Computed values

When Co2TiSn (Fm-3m) is measured, the volume is 14.02 Å³/atom (diffraction). HSE06+D3 predicts that full-Heusler Co₂TiSn has a volume per atom of 13.4 Å^3/atom. In the lab, Cd1 Cs2 Ge3 S8 (P212121) shows a volume of 28.32 Å³/atom (293 K, diffraction). revPBE predicts that orthorhombic Cd1 Cs2 Ge3 S8 in P2₁2₁2₁, no. 19 (remark: it relaxed far from the starting structure) has a volume per atom of 35.5 Å^3/atom. B3LYP predicts that 1T-ZrS₂ (remark: it relaxed far from the starting structure) has a volume per atom of 36.4 Å^3/atom. Measurements on Ba1 O9 Te4 (C2/c) find a volume of 16.88 Å³/atom (293 K, diffraction). r2SCAN+rVV10 predicts that monoclinic Ba1 O9 Te4 in C2/c, no. 15 has a volume per atom of 16.5 Å^3/atom.